Simulation summary

CeCu2Si2 (I4/mmm, tetragonal) / AM05 / magnetization M 0.00 Bohr magnetons per atom
CaSnO3 (Pnma, orthorhombic) / PBE+D3 / bulk modulus B 150 GPa [observed: bulk modulus = 167.2 GPa (powder, ultrasonic interferometry)]
CsNO3 (P31) / SCAN / E_form -1.08 eV atom⁻¹ [observed: formation enthalpy = -494.2 kJ/mol (II, 298 K)]
CsCl-type LuPd / vdW-DF-cx / cell volume per atom 19.5 Å^3/atom [observed: volume = 20.04 Å³/atom (diffraction)]
rock-salt PbTe (Fm-3m, cubic) / HSE06, corrected for spin-orbit coupling / E_form -0.37 eV atom⁻¹ [observed: formation enthalpy = -69.5 kJ/mol]
tetragonal PdS / vdW-DF-cx / cell volume per atom 17.1 Å^3/atom [observed: volume = 17.07 Å³/atom (diffraction)]
MnAl2O4 spinel (Fd-3m) / revTPSS / elastic tensor component C33 261 GPa / elastic tensor component C44 87.8 GPa / elastic tensor component C66 87.8 GPa [observed: C44 = 124.9 GPa (single crystal, Brillouin scattering)]
CsGdCdSe3 (Cmcm, orthorhombic) / HSEsol / E_form -1.54 eV atom⁻¹
BaZnF4 (Cmc21, orthorhombic) / HSE06 / a-axis lattice constant 4.187 Å / b-axis length 14.796 Å / cell parameter along the c axis 5.899 Å [observed: a = 4.197, b = 14.551, c = 5.842 Å (200 K, diffraction, on the paper's own axes)]
1T-ZrSe2 (P-3m1) / r2SCAN / cell volume per atom 26.9 Å^3/atom
CsGeB3O7 (Pna21) / r2SCAN+rVV10 / E_form -2.44 eV atom⁻¹
PbFeO(BO3) (Pnma) / optB86b-vdW / Fe spin moment 3.42 μB
wurtzite ZnS / B3LYP / polycrystalline shear modulus G 34.7 GPa / orientation-averaged Young's modulus 88.8 GPa / ν (polycrystalline) 0.282 / elastic tensor component C11 117 GPa / elastic tensor component C12 48.7 GPa / elastic tensor component C13 35.8 GPa [observed: shear modulus = 33.3 GPa (single crystal), Young's modulus = 87.3 GPa (single crystal), Poisson's ratio = 0.31 (single crystal), C11 = 131.2 GPa, C12 = 59 GPa (single crystal, ultrasonic), C13 = 50.9 GPa]
Cs3Sb2Br9 (P-3m1, trigonal), cell and ions relaxed in r2SCAN+rVV10 / G₀W₀@PBE / computed bandgap energy 3.05 eV [observed: band gap = 2.36 eV (trigonal)]
NbRh3 (Pm-3m, cubic) / AM05 / polycrystalline shear modulus G 169 GPa / orientation-averaged Young's modulus 422 GPa / ν (polycrystalline) 0.252 / elastic tensor component C11 450 GPa / elastic tensor component C12 201 GPa / elastic tensor component C13 201 GPa
Ti2SnC MAX phase / r2SCAN / cell volume per atom 14.9 Å^3/atom
scheelite SrWO4 / revPBE+D3 (remark: without LO-TO splitting) / highest-frequency Γ mode without LO–TO splitting 905 1/cm [observed: highest zone-centre phonon = 921 cm⁻¹ (room-temperature Raman scattering)]
Ag6Mo10O33 (P-1, triclinic) / HSEsol (remark: it relaxed far from the starting structure) / static k value 13.3 [observed: static permittivity = 14 (ceramic, microwave, sintered at 500 C)]
cubic BaSnO3, at the r²SCAN equilibrium geometry / r2SCANh / computed bandgap energy 2.41 eV [observed: band gap = 3.0 eV (perovskite, approximate)]
Ta2AlC MAX phase / optB86b-vdW (remark: the same as without the splitting, since it is a metal in optB86b-vdW) / NAC-corrected ω_max at Γ 668 1/cm
elpasolite Cs2AgInCl6 / BLYP / cell volume per atom 32.4 Å^3/atom [observed: volume = 28.68 Å³/atom (213 K, diffraction)]
stannite-type Cu2CdSnSe4 / vdW-DF3-opt2 / E_form -0.34 eV atom⁻¹
RbPb2Br5 (I4/mcm) / PBE0 / computed direct band gap 4.84 eV [observed: optical gap = 3.42 eV (polarized optical absorption edge)]
Be3Al2Si6O18 (P6/mcc, hexagonal) / B3LYP / polycrystalline shear modulus G 79.0 GPa / orientation-averaged Young's modulus 207 GPa / ν (polycrystalline) 0.309 / elastic tensor component C11 308 GPa / elastic tensor component C12 128 GPa / elastic tensor component C13 118 GPa [observed: shear modulus = 79.15 GPa (beryl, single crystal, 298 K, sample of density 2.698 g/cm3, Hill average from single-crystal elastic constants, ultrasonic pulse), Poisson's ratio = 0.309 (beryl, single crystal, 298 K, sample of density 2.698 g/cm3, Hill average from single-crystal elastic constants, ultrasonic pulse), C11 = 308.5 GPa (hexagonal, single crystal, 298 K), C12 = 128.9 GPa (hexagonal, single crystal, 298 K), C13 = 118.5 GPa (hexagonal, single crystal, 298 K)]
Pb4V2O4(Se2O5)(SeO3)4 (Fdd2, orthorhombic), at the r²SCAN equilibrium geometry / r2SCANh / computed bandgap energy 3.31 eV
NaSmP2S6 (P21/c, monoclinic) / r2SCAN+D3 / cell volume per atom 21.6 Å^3/atom [observed: volume = 21.80 Å³/atom (diffraction)]
alpha-CsCl (Pm-3m) / r2SCAN / E_form -2.25 eV atom⁻¹ [observed: formation enthalpy = -442.9 kJ/mol (compiled standard enthalpy)]
alpha-GaAsO4 / r2SCAN0 / computed bandgap energy 6.79 eV
filled skutterudite CeRu4Sb12 / PBE0 / Ce spin moment 1.03 μB
Y3Fe5O12 garnet / B3LYP / elastic tensor component C33 256 GPa / elastic tensor component C44 76.8 GPa / elastic tensor component C66 76.8 GPa [observed: C44 = 76.6 GPa (298 K, ultrasonic velocities)]
BaCuTeF (P4/nmm) / PBE / cell volume per atom 23.4 Å^3/atom
1T-ZrS2, cell and ions relaxed in r2SCAN+rVV10 / AFQMC / energy required to separate the solid into free neutral atoms 5.85 eV atom⁻¹ [observed: cohesive energy = 5.98 eV per atom (heats of formation)]